| Formula | Symmetry | System | Theory | V/N [Å3/atom] | measured |
|---|---|---|---|---|---|
| Sc2YInO6 | Cm | - | SevenNet-0 (machine-learned potential) | 13.5 | - |
| AlGaB2N4 | Amm2 | -2% uniaxial strain along [001] | r2SCAN | 8.2 | - |
| Si5C3Ge2 | I-4m2 | +1.5% biaxial strain in the (001) plane | r2SCAN | 14.2 | - |
| HfTaO4 | R-3m | - | PBE | 10.7 | - |
| rocksalt cadmium selenide | - | started as Pmmn | PBE+D4 | 23.0 | CdSe (P63mc): volume 28.05 Å³/atom (diffraction) |
| 3C-gallium phosphide | - | - | PBE | 20.9 | volume 20.24 Å³/atom (diffraction) |
| Ge3Si3Sb8 | Pm | - | LDA | 31.8 | - |
| HgMnTe2 | P-4m2 | +1.5% biaxial strain in the (001) plane | LDA | 31.1 | - |
| K (potassium) | Im-3m | - | rev-vdW-DF2 | 72.0 | volume 75.62 Å³/atom (diffraction) |
| Ta4BC | P4/mcc | - | PET-OMAD-S (machine-learned potential) | 13.0 | - |
| ZrTaGe2 | Immm | - | PBE | 18.1 | - |
| Co2Ir | I4/mmm | at 5 GPa | PBEsol | 11.5 | - |
| Zn2GeO4 (zinc germanate) | I-42d | - | PBEsol | 12.1 | Zn2GeO4 (R-3): volume 13.41 Å³/atom (diffraction) |
| Cd2AsBr | R3m | - | LDA | 29.1 | - |
| PtCo2NiB4 | Pm | - | PBEsol | 8.4 | - |
| SnCdS2 | P4/mmm | - | PBEsol | 21.6 | - |
| ceria (CeO2) | - | - | PET-OMat-S (machine-learned potential) | 13.6 | volume 13.19 Å³/atom (295 K, diffraction) |
| Sr3GaN3 | P63/m | - | PBEsol | 18.8 | volume 19.25 Å³/atom (235 K, diffraction) |
| InTe | Fm-3m | - | MACE-MPA-0 (machine-learned potential) | 31.2 | volume 29.22 Å³/atom (diffraction) |
| Hf3C2N | C2/m | - | PET-OMAD-S (machine-learned potential) | 12.0 | - |
| CsAuTe | Pmma | -2.4% biaxial strain in the (001) plane | PET-OMat-S+D3(BJ) (machine-learned potential) | 38.5 | unstrained CsAuTe (Pmma): volume 39.55 Å³/atom (diffraction) |
| NaNiSn3O8 | Cm | - | PBE+U | 13.5 | - |
| rock-salt SiC | Fm-3m | - | PBEsol+D3 | 8.2 | SiC (R3m): volume 10.36 Å³/atom (diffraction) |
| Si2GeO6 | C222 | +1.6% biaxial strain in the (001) plane | rigid-ion Morse (force field) | 15.1 | - |
| NaLiMn3O6 | C2 | +1% uniaxial strain along [100] | CHGNet 0.3.0 (machine-learned potential) | 11.3 | - |
| rock-salt AlAs | Fm-3m | - | MACE-MPA-0 (machine-learned potential) | 18.4 | AlAs (F-43m): volume 22.67 Å³/atom (diffraction) |
| epsilon-titanium hydride | I4/mmm | -0.5% biaxial strain in the (110) plane | PET-OMat-S (machine-learned potential) | 7.2 | unstrained TiH2 (I4/mmm): volume 7.25 Å³/atom (diffraction) |
| c-boron nitride | - | at 4.5 GPa | PBE | 5.9 | BN (F-43m) at ambient pressure: volume 5.91 Å³/atom (diffraction) |
| MgZn5O6 | P3m1 | +1% uniaxial strain along [1-100] | PBEsol | 11.8 | - |
| Te (tellurium) | Pm-3m | - | r2SCAN | 32.4 | Te (P3121): volume 33.94 Å³/atom (diffraction) |
| Zr4InAlN2 | P-6m2 | +1% biaxial strain in the (0001) plane | PBEsol | 16.8 | - |
| TiTaNbCo9 | P4mm | -0.8% biaxial strain in the (100) plane | MACE-MPA-0 (machine-learned potential) | 11.9 | - |